First-principles data

| crystal | space group | system | measured | method | remark | result |
|---|---|---|---|---|---|---|
| Fe7SnAl4 | P-3m1, #164 | - | - | HSEsol | - | DOS within ~0.4 eV of E_F 0.302 states/eV per atom; spin polarization ratio near the Fermi energy -42.51 %; max. atomic spin moment m_s 2.977 μ_B |
| stishovite (SiO2) | P42/mnm, #136 | - | volume 7.75 Å³/atom (diffraction) | MACE-MPA-0 (machine-learned potential) | - | volume per atom 8.1 Å3/atom |
| MgNi2TaO6 | R3 | - | - | DFT-r2SCAN | - | magnetization M 0.30 μB/atom |
| In3Ga4Sb4As3 | R3m | - | - | SevenNet-l3i5 (machine-learned potential) | without LO-TO splitting | highest Γ-point phonon frequency 211 cm^-1 |
| Mg2HgC3N6 | C2/m | - | - | PET-OMAD-S (machine-learned potential) | - | bulk modulus K 94 GPa |
| BaLaZnNbO6 | P1, #1 | - | - | MACE-MPA-0 (machine-learned potential) | - | minimum optical phonon frequency ω_min at the Γ point (imaginary modes negative) 103.1 cm^-1 |
| InSiO3 | P-31m | - | - | mBJ | - | CBM effective mass 0.46 m_0 |
| CsCl-type MnPd | - | -3% equibiaxial strain in (111) | - | DFT-PBEsol | not the ground state | magnetization M 2.16 μB/atom |
| CaTiF5 | C2/c, #15 | - | - | DFT-PBEsol | - | elastic-constant Debye temperature T_D 435.7 K |
| Mo2NbSnS8 | Amm2 | -2.4% uniaxial strain along [001], other dimensions held | - | HSE12 | - | calculated band-gap energy 0.00 eV |
| Zn6SSe2Te3 | Amm2 | - | - | PET-MAD-S 1.6+D3(BJ) (machine-learned potential) | - | G_VRH 27.09 GPa; polycrystalline Young's modulus (Hill) 70.18 GPa; maximum zone-centre vibrational frequency of the computational cell 287.3 cm^-1; relative energy E_rel (reference: Pmm2 ordering) 0.548 meV atom⁻¹; Poisson's ratio ν_H in the Hill approximation 0.295; polycrystalline longitudinal sound velocity 4.135 km/s |
| Pd2CuSn | P4/mmm, #123 | - | - | vdW-DF3-opt1 | - | volume per atom 15.3 Å3/atom |
| SrAl2 | P6/mmm, #191 | - | - | DFT (LDA) | - | volume per atom 24.9 Å3/atom |
| Mo3Fe2 | P4/mmm, #123 | - | - | DFT-PBEsol | - | calculated density 9.793 g cm⁻³; average nearest-neighbor distance 2.591 Å; a 3.049 Å; c lattice constant 14.58 Å; average Fe-site bond length (8 nearest neighbors) 2.587 Å |
| Co2AlGe | Fm-3m | - | - | PBEsol+DMFT | - | max. long-lived d moment (PM state) 0.332 μ_B; maximum instantaneous local moment of a d shell 1.342 μ_B; quasiparticle mass renormalisation 1.649 |
| MgLa2Co2 | Cmmm, #65 | -1.2% strain applied along the [001] axis | - | DFT-PBEsol | - | a 3.917 Å; unit-cell parameter b 14.53 Å; c lattice constant 3.990 Å; calculated density 6.140 g cm⁻³; average nearest-neighbor distance 2.692 Å; minimum first-shell coordination distance d_min of Mg 3.075 Å |